Calculated properties

crystal & space group & system & theory & remark & result & measured \\
\hline
CdI2-type CoBr2 & - & - & BLYP & it relaxed far from the starting structure; from a calculation that gave no moduli & c11 30.7 GPa; c12 11.7 GPa; c13 0.0 GPa; c33 0.1 GPa; c44 0.1 GPa; c66 9.5 GPa & - \\
FePS3 & C2/m & - & RPBE & without LO-TO splitting & top zone-centre optical mode 545 1/cm & highest zone-centre phonon = 579 cm⁻¹ (single crystal, 295 K, Raman) \\
Pb3BiV3O12 & Cc & - & r²SCAN0 & - & cell volume per atom 16 Å^3/atom & - \\
NaBrO3 & P2_13 & - & PBE & - & static k value 6 & static permittivity = 5.7 (298 K, constant stress, at 1 kHz) \\
Ba & Im-3m & - & BLYP & - & c33 10.6 GPa; c44 9.1 GPa; c66 9.1 GPa & C44 = 9.5 GPa (300 K, inelastic neutron scattering) \\
Li2EuGeS4 & I-42m & - & revPBE+D3 & - & cell volume per atom 19 Å^3/atom & - \\
scheelite-type PbMoO4 & - & - & RPBE & - & length of lattice vector a 5.580 Å; lattice parameter c 12.624 Å & a = 5.435, c = 12.11 Å (wulfenite) \\
GdScS3 & Pnma & on the r2SCAN structure & HISS & - & calculated direct band gap 3.42 eV & band gap = 2.1 eV (optical band gap) \\